intermetallic Mn₂PtPdNi₄ (Pmmm, orthorhombic) / r2SCAN / net spin moment 1.35 μ_B/atom
tungsten titanium oxide WTi₃O₈ (C2/m, monoclinic), +0.75% biaxial strain parallel to (010) / PBE / net spin moment 0.10 μ_B/atom
barium tin manganese oxide Ba₂SnMnO₆ (P4/mmm, tetragonal) / BLYP (remark: not the ground state) / net spin moment 0.30 μ_B/atom
intermetallic CoCuPt (P6₃/mmc, hexagonal) / PW91 / net spin moment 0.70 μ_B/atom
EuZn₂PAs (P3m1, trigonal) / PBE / net spin moment 1.40 μ_B/atom
intermetallic LaScFe₄ (F-43m, cubic) / PW91 / net spin moment 1.23 μ_B/atom
MnCr2O4 (Fd-3m) / LDA / net spin moment 0.14 μ_B/atom [experiment: saturation moment per atom = 0.1714 μB (net low-temperature moment based on neutron diffraction)]
HfV2GeO8 (P-4m2) / PBEsol / net spin moment 0.17 μ_B/atom
Mn4FeNiB4 (C2/m), on the lattice of W4FeNiB4 / WC / net spin moment 1.11 μ_B/atom
Na4CuO3 (Cc) / LDA / net spin moment 0.12 μ_B/atom
intermetallic CoPt₂Ni (P3m1, trigonal), -3% biaxial strain parallel to (0001) / LDA / net spin moment 0.76 μ_B/atom
vanadium platinum silicide VPtSi (F-43m, cubic), 16 GPa / r2SCAN / net spin moment 0.33 μ_B/atom